{"compound": "RuCo2Ni", "space_group": "P4/mmm", "system": "Au_Ru center, 12.5% Au doping", "method": "N12", "density of states within about 0.4 eV of the Fermi level [states/eV per atom]": 1.477, "spin polarisation near the Fermi level [%]": -12.42, "net spin moment of the cell [μB]": 31.7, "largest spin moment on one atom [μB]": 1.423}
{"compound": "In4GaTe5", "space_group": "Immm", "method": "GGA-PBEsol", "remark": "doubtful", "density of states within about 0.2 eV of the Fermi level [states/eV per atom]": 0.455}
{"compound": "Sr2SnS3(001)", "space_group": "C2/c", "system": "11.9 Å thick film", "method": "SG4", "electron affinity [eV]": 1.55}
{"compound": "MgCdZnO3", "space_group": "P6_3mc", "system": "neutral V_Cd center, 48-atom supercell, referenced to the pure elements", "method": "GGA-PBEsol", "formation energy [eV]": 4.66}
{"compound": "MgCu2GeTe4", "space_group": "I-42m", "system": "As_Te center, 5% As doping", "method": "r²SCAN", "lattice constant a [Å]": 6.139, "lattice constant c [Å]": 11.91, "mean distance from the doped site to its 4 nearest neighbours [Å]": 2.425, "change in volume per atom [%]": -1.379}
{"compound": "Zn2BiVO6", "space_group": "P-1", "lab value": "band gap 2.4 eV (powder, diffuse reflectance)", "method": "HSE", "calculated widest gap near the Fermi level [eV]": 4.268, "calculated gap between filled and empty levels [eV]": 4.268}
{"compound": "Ta3MoIr8Co4", "space_group": "Cm", "method": "r²SCAN+rVV10", "remark": "doubtful: it includes the strain energy of another functional's geometry", "energy of mixing from TaIr2Co and MoIr2Co in the Ama2 structure [meV/atom]": -5.561}
{"compound": "SrCaB4C4", "space_group": "I422", "method": "HLE17", "mean electron effective mass [m_e]": 0.86}
{"compound": "WSi", "space_group": "P4/nmm", "system": "(001) surface, 11.2 Å film", "method": "r²SCAN", "surface energy [J/m2]": 4.36}
{"compound": "ScNb2B4", "space_group": "Immm", "method": "optB88-vdW", "remark": "doubtful: it includes the strain energy of another functional's geometry", "formation energy [eV/atom]": -0.80}
{"compound": "indium(II) telluride-II", "system": "Ir_In center, 1 out of 16", "method": "r²SCAN", "lattice constant a [Å]": 6.200, "mean distance from the doped site to its 6 nearest neighbours [Å]": 2.735, "change in volume per atom [%]": -1.448}
{"compound": "TiSnS3Se", "space_group": "Cm", "system": "sheet, 2 layers", "method": "rVV10", "remark": "doubtful", "work function [eV]": 6.24}
{"compound": "RuAl2", "space_group": "I4/mmm", "system": "Zr substituting for Ru, 1 in 9", "method": "mBEEF", "remark": "doubtful: the moment doesn't fit the electron count, so bands are partly filled on this k-mesh", "net spin moment of the cell [μB]": 1.829, "largest spin moment on one atom [μB]": 0.671}
{"compound": "Ti4SiC2S(11-20)", "space_group": "P-6m2", "system": "6.2 Å thick film", "method": "HSEsol", "remark": "doubtful: it includes the strain energy of another functional's geometry", "surface energy [J/m2]": 2.64}
{"compound": "BaAsF(010)", "space_group": "C2/m", "system": "8.9 Å thick film", "method": "HSE", "calculated smallest direct gap [eV]": 0.759}
{"compound": "ScAgSe2(100)", "space_group": "P2_12_12_1", "system": "9.9 Å thick film", "method": "HSE", "electron affinity [eV]": 3.95}